Simulation summary

We ran DFT-PBEsol on t-ZrO2 (-1.2% axial strain in the [001] direction) and found that its volume is 11.0 A^3/atom. In experiments on unstrained ZrO2 (P42/nmc), the volume is 11.13 Å³/atom (diffraction).

When cubic SiC7 (space group P-43m) is calculated with DFT-PBEsol, the volume is 6.8 A^3/atom.